Simulation summary

r²SCAN gives Fe4Ni2Pt (space group I4/mmm) (remark: the magnetic order is undecided) a maximum local magnetic moment of 3.11 Bohr magnetons, a μ_0M of 1.88 T, an absolute DOS spin polarization at E_F of 62 % and an energy advantage of parallel spin alignment over the best alternative arrangement of 2 meV per magnetic atom.
r²SCAN+U gives FeIn₂VO₆ (space group Pca2₁) a maximum local magnetic moment of 3.84 Bohr magnetons, a μ_0M of 0.20 T and an energy advantage of parallel spin alignment over the best alternative arrangement of -92 meV per magnetic atom.
HSE06 gives Al3V3Si2B2O16 (space group P1) a maximum local magnetic moment of 1.46 Bohr magnetons, a μ_0M of 0.10 T and an energy advantage of parallel spin alignment over the best alternative arrangement of -3 meV per magnetic atom.
r²SCAN gives Mg₂Pd₆Pt (space group P4₂/mnm) (remark: the magnetic order is undecided) a maximum local magnetic moment of 0.09 Bohr magnetons, a μ_0M of 0.04 T, an absolute DOS spin polarization at E_F of 37 % and an energy advantage of parallel spin alignment over the best alternative arrangement of 1 meV per magnetic atom.
r²SCAN gives CoPd₃Ge₄ (space group Pm) a maximum local magnetic moment of 0.88 Bohr magnetons, a μ_0M of 0.00 T, an absolute DOS spin polarization at E_F of 0.00 % and an energy advantage of parallel spin alignment over the best alternative arrangement of -22.1 meV per magnetic atom.
r²SCAN+U gives LiVO₂ (space group I4₁/amd) a maximum local magnetic moment of 1.51 Bohr magnetons and a μ_0M of 0.00 T.
r²SCAN+U predicts that Mn₂O₃ (space group Fdd2) has a maximum local magnetic moment of 3.36 Bohr magnetons, a μ_0M of 1.84 T and an energy advantage of parallel spin alignment over the best alternative arrangement of 13.8 meV per magnetic atom. When Mn2O3 (Pbca) is measured, the ordered moment is 3.3 μB (for Mn, 2 K, neutron powder diffraction).
r²SCAN gives BaScF (space group I4/mmm) a maximum local magnetic moment of 0.70 Bohr magnetons, a μ_0M of 0.00 T, an absolute DOS spin polarization at E_F of 2 % and an energy advantage of parallel spin alignment over the best alternative arrangement of -20 meV per magnetic atom.
r²SCAN+U+rVV10 predicts that Bi₂CoSnO₆ (space group C2/c) has a maximum local magnetic moment of 2.62 Bohr magnetons, a μ_0M of 0.00 T and an energy advantage of parallel spin alignment over the best alternative arrangement of -4 meV per magnetic atom.
r²SCAN+U gives CuFeO₂ (space group Pna2₁) a maximum local magnetic moment of 3.68 Bohr magnetons, a μ_0M of 0.00 T and an energy advantage of parallel spin alignment over the best alternative arrangement of -229 meV per magnetic atom. When CuFeO2 (delafossite, rhombohedral, R-3m) is measured, the saturation moment per atom is 1.25 μB (powder, in a saturating field, 8 K, pulsed-field magnetization). When CuFeO2 (R-3m) is measured, the ordered moment is 4.4 μB (for Fe, by neutron diffraction).
r²SCAN gives FePd₆Au (space group P4/mmm) a maximum local magnetic moment of 3.59 Bohr magnetons, a μ_0M of 0.50 T, an absolute DOS spin polarization at E_F of 63 % and an energy advantage of parallel spin alignment over the best alternative arrangement of 18 meV per magnetic atom.
r²SCAN+U gives MnScTiO₅ (space group Pnma) a maximum local magnetic moment of 3.36 Bohr magnetons, a μ_0M of 0.00 T and an energy advantage of parallel spin alignment over the best alternative arrangement of -28 meV per magnetic atom.